Calculations on Nb2MoAl (space group P42/mmc) with PET-OMAD-S (machine-learned potential) yield a volume of 16.2 Å³ per atom.
With PET-OMat-S (machine-learned potential), we obtain for ordered Ga₀.₅Al₀.₅Se (space group Pnma) a shear modulus (Hill average) of 15.29 GPa, a Young's modulus (Hill average) of 36.77 GPa, a Poisson's ratio (Hill average) of 0.202, a longitudinal speed of sound in a polycrystal of 3.145 km/s, a transverse speed of sound in a polycrystal of 1.921 km/s and an elastic Debye temperature of 214.5 K.
Calculations on Sn2Pb3Si3 (space group Amm2) with MACE-MPA-0 (machine-learned potential) yield a bulk modulus of 39 GPa.
Calculations on Ca₂ScNbO₆ (space group R-3) with DFT-r2SCAN yield an electron effective mass of 0.95 electron masses.
Calculations on POF (space group Pna2₁) with GW (G0W0@PBEsol) yield a calculated band gap of 6.24 eV.
With DFT-r2SCAN, we obtain for TaNb₂ (space group Fd-3m) a density of states within about 0.4 eV of the Fermi level of 0.881 states/eV per atom and a highest zone-centre vibration of the computed cell of 351.9 cm⁻¹.
With PET-MAD-S 1.6 (machine-learned potential), we obtain for Mo₆B₂Ge (space group P312) a bulk modulus of 228 GPa.
Calculations on CaSnTi₂O₆ (space group Amm2) with DFT-r2SCAN yield a density of 4.529 g/cm³, a mean distance to the nearest neighbour of 1.949 Å, a lattice constant a of 3.721 Å, a lattice constant b of 7.512 Å, a lattice constant c of 9.196 Å and a mean distance from the Sn site to its 4 nearest neighbours of 2.245 Å.
Calculations on ZrNb₂AlC₂ (space group P6₃/mmc) with DFT (LDA) (remark: doubtful: it includes the strain energy of another functional's geometry) yield a formation energy of -0.72 eV per atom.
With DFT-HSE06, we obtain for ordered In₀.₄Al₀.₆P₀.₄As₀.₆ (space group R3m) a calculated band gap of 1.60 eV.
As measured, unstrained AlAs (F-43m) has a volume of 22.67 Å³/atom (diffraction). With LAK, we obtain for zinc-blende AlAs (space group F-43m) (-1.5% uniaxial strain along [110]) a volume of 23.3 Å³ per atom.
As measured, Mg0.5Zn0.5O (alloy, P63mc) has a band gap of 4.5 eV (film). Calculations on ordered Mg₀.₅Zn₀.₅O (space group P3m1) (-1% biaxial strain in the (0001) plane) with r2SCAN0 yield a calculated band gap of 4.36 eV.
Calculations on In₄AlPBi₄ (space group I-4m2) with DFT-r2SCAN yield a formation energy of -0.08 eV per atom.
Calculations on Cd₃Mn₃S₂Se₄ (space group P-3m1) with PET-OMat-S (machine-learned potential) (remark: not the ground state) yield a lowest optical phonon at the zone centre (negative if imaginary) of 35.90 cm⁻¹.
With HISS, we obtain for Ti2Se (space group P63/mmc) a density of states within about 0.2 eV of the Fermi level of 0.413 states/eV per atom.
Calculations on TaW3Si8 (space group Pmmm) with MACE-MPA-0 (machine-learned potential) yield a volume of 13.7 Å³ per atom.
Calculations on ordered K₀.₅Rb₀.₅NaCdTe₂ (space group C222) with B1WC (remark: doubtful: it includes the strain energy of another functional's geometry) yield an energy of mixing from RbNaCdTe2 and KNaCdTe2 in the I-4m2 structure of 0.366 meV/atom.
Calculations on Hf₂ZrGeO₈ (space group C222) with RS-DDH yield a calculated band gap of 6.43 eV.
With MACE-MPA-0+D3(BJ) (machine-learned potential), we obtain for ScZn₂SbSO₅ (space group P1) a formation energy of -1.90 eV per atom.
With SevenNet-l3i5 (machine-learned potential), we obtain for ordered In₀.₈Ga₀.₂As (space group Imm2) a bulk modulus of 51 GPa.
Calculations on SrZrAg₂ (space group P4/mmm) with PET-OMat-S (machine-learned potential) yield an elastic constant C44 of 21.50 GPa and a Poisson's ratio (Hill average) of 0.322.
With r2SCAN+D3(BJ), we obtain for MgAcGeBr (space group R-3m) (at 1 GPa) a volume of 29.7 Å³ per atom.
Calculations on MgCu₂SiS₄ (space group I-42m) (+2.25% biaxial strain in the (001) plane) with DFT-r2SCAN yield a strain normal to the (001) plane of -2.937 %.
Calculations on HfZrSiGeO8 (space group I-4m2) with DFT-PBEsol yield a volume of 11.3 Å³ per atom.
Experiment gives unstrained InGaZnO4 (R-3m) a band gap of 3.27 eV (powder, optical gap). With LC-ωPBE, we obtain for InGaZnO₄ (space group R3m) (-1.5% uniaxial strain along [11-20]) a calculated smallest direct gap of 8.448 eV, an energy relative to the unstrained cell of 1.565 meV/atom and a uniaxial stress, positive in tension of -2.898 GPa.
With PET-OMat-S (machine-learned potential), we obtain for GaAl₅P₅As (space group Cm) (at 1 GPa) a volume of 21.0 Å³ per atom.
Measurements on CuI (F-43m) find a band gap of 3.0 eV. Calculations on gamma-CuI (space group F-43m) with DFT-PBEsol yield a calculated band gap of 1.17 eV.
With optB88-vdW, we obtain for TaV₂SiC₄ (space group P3m1) (+2% biaxial strain in the (10-10) plane) a volume of 12.2 Å³ per atom.
Calculations on Hg7Se6Te (space group R3m) (on the lattice of Cd7Se6Te) with DFT-HSE06 yield a calculated band gap of 0.00 eV.
Calculations on Fe₇CoN₂ (space group I4/mmm) with DFT-PBEsol (remark: without LO-TO splitting) yield a highest zone-center phonon of 722 cm⁻¹.
Calculations on ordered Ta₀.₅Nb₀.₅P₂ (space group P1) with DFT-HSE06 yield a volume of 15.7 Å³ per atom.
Calculations on V₂Ru₃In (space group P4/mmm) with PET-MAD-S 1.6 (machine-learned potential) yield a volume of 14.6 Å³ per atom.